Calculated properties

crystal	symmetry	case	functional	remark	result	measured
MoS2Te2W	#156	vanadium on the tungsten site, 1 out of 4	MACE-MPA-0 (machine-learned potential)	doubtful: it includes the strain energy of another functional's geometry	substitution energy E_sub -0.26 eV	-
C2SiW	#160	-	WC	-	density of electronic states g(E) within roughly 0.2 eV on either side of the Fermi level 0.392 states/eV per atom; average band velocity magnitude at EF 3.470 10⁵ m/s	-
rock-salt lanthanum monoselenide	#225	(001) facet, 18.3 Å thick film	PBE	-	WF 2.41 eV	-
Fe4LaP12	#204	neutral v_P defect, 34-atom host supercell, chemical potentials taken from the elemental phases	PBE	-	defect formation energy 2.93 eV	-
C (carbon)	#141	N_C defect, -1% (001) epitaxial strain, dopant fraction 1/32	PBEsol	-	substitution energy E_sub 4.08 eV	-
α-hafnium nitride chloride	-	sheet, 1L	optB88-vdW	-	me* 0.37 mₑ	-
MnP-type palladium monosilicide	#62	-	LDA	-	density of electronic states g(E) within roughly 0.2 eV on either side of the Fermi level 0.231 states/eV per atom	-
TaPbSe2	P-6m2	W substituting for Ta, 25% W	PBEsol	doubtful	density of electronic states g(E) within roughly 0.4 eV on either side of the Fermi level 0.249 states/eV per atom	-
Cd4MgSe2Te3	#119	(100) facet, 4.5 Å thick film	r2SCAN	-	calculated smallest valence-to-conduction band gap at the same k-point 2.254 eV	-
ordered W0.5Mo0.5O3	#26	sheet, 2L	optB86b-vdW	doubtful	E_vac − E_CBM 7.07 eV	-
Sr2Cu2SiGe	Pmm2	neutral Si interstitial, 24-atom cell, from the pure elements	PBEsol	-	defect formation energy 0.50 eV	-
Al7Ni	#187	(11-20) facet, 4.2 Å thick film	PBE	-	WF 4.10 eV	-
Ga3InS2Se2	#156	P_Se defect (site 2 of 2), 1 out of 8	PBE+D3(BJ)	-	cell parameter a 3.764 Å; c-axis length 15.58 Å; average distance from the dopant site to its 3 nearest neighbors 2.318 Å; ΔV_atom/V_atom -1.261 %	-
NbTaMo2	Fm-3m	(110) surface, 9.0 Å film	LDA	-	density of electronic states g(E) within roughly 0.2 eV on either side of the Fermi level 0.928 states/eV per atom	-
BN	F-43m	Zn substituting for B, 6.25% Zn	PBE+D3	doubtful: the moment doesn't fit the electron count, so bands are partly filled on this k-mesh	total spin moment ms of the cell 0.552 Bohr magnetons; max. atomic spin moment ms 0.066 Bohr magnetons	-
ThSb2 (thorium diantimonide)	#67	As_Sb defect (5-fold site), +1.5% (110) epitaxial strain, dopant fraction 1/16	PBEsol	-	density of electronic states g(E) within roughly 0.4 eV on either side of the Fermi level 0.441 states/eV per atom	-
ordered W0.125Mo0.875N	#187	Bi_Mo defect (site 4 of 4), doped with 4.76% bismuth	PBE	-	density of electronic states g(E) within roughly 0.4 eV on either side of the Fermi level 0.410 states/eV per atom	-
In2GaSeS3	P3m1	sheet, 2 layers	r2SCAN+D3(BJ)	-	calculated E_gap 0.00 eV	-
bcc Fe	Im-3m	-	PBE	-	net magnetic moment μ 2.08 μB per atom	saturation moment per atom 2.22 μB (from saturation magnetisation)
zircon-type lutetium arsenate	-	Mo_As defect, 1 out of 8	PBEsol	-	cell parameter a 6.971 Å; c-axis length 6.260 Å; average distance from the dopant site to its 4 nearest neighbors 1.819 Å; ΔV_atom/V_atom 1.031 %	-
PbTiO3 (lead titanate)	#99	neutral v_Ti defect, 30-atom host supercell, chemical potentials taken from the elemental phases	PET-OMAD-S+D3(BJ) (machine-learned potential)	-	defect formation energy 12.03 eV	-
ordered Si0.875Ge0.125	#215	neutral v_Ge defect, 32-atom supercell	r2SCAN	doubtful: the moment doesn't fit the electron count, so bands are partly filled on this k-mesh	total spin moment ms of the cell 0.667 Bohr magnetons; max. atomic spin moment ms 0.045 Bohr magnetons	-
monoclinic GaInO3	#12	-	PBEsol	-	ΔEf -1.81 eV atom⁻¹	-
ordered Ga0.5Al0.5P	-	(11-20) film, thickness ≈ 8 Å, indexed as {110} in the underlying cubic cell, Sb substituted for the outermost P	PBEsol	-	mean nearest-neighbour distance 2.390 Å; thickness between the outermost atoms 7.100 Å; substituent–host nearest-neighbor distance in the film 2.555 Å	-
IrRu3	#44	-	PET-OMAD-S (machine-learned potential)	-	ΔEf -0.03 eV atom⁻¹	-
Ba2O6TiZr	#225	neutral v_Zr defect, 40-atom host supercell, chemical potentials taken from the elemental phases	r2SCAN	-	defect formation energy 16.56 eV	-
In2AlAs3	I-4m2	(100) surface, 6.3 Å film	PBEsol	-	valence band maximum below the vacuum level 5.01 eV	-
SnSiO4	P-421m	(100) surface, 9.1 Å film	RPBE	-	valence band maximum below the vacuum level 7.14 eV	-
ordered Si1.5Ge0.5C	#9	(010) facet, 15.2 Å thick film	HSE06	-	E_vac − E_CBM 4.86 eV	-
ordered W0.5Mo0.5	-	(100) film, ~8 Å thick, outermost Mo replaced by Re	PBE	-	WF 4.20 eV	-
2H-CuO2Sc	-	(11-20) facet, 8.0 Å thick film	HSEsol	-	calculated smallest valence-to-conduction band gap at the same k-point 3.416 eV	bulk CuO2Sc (3-layer polytype, R-3m): optical gap 3.88 eV (powder, UV-vis absorption spectra)
LiAgTa2O6	R3	Cu substituting for Ag, 1 in 4	PBEsol	-	cell parameter a 5.296 Å; c-axis length 13.87 Å; average distance from the dopant site to its 3 nearest neighbors 2.047 Å; ΔV_atom/V_atom -1.666 %	-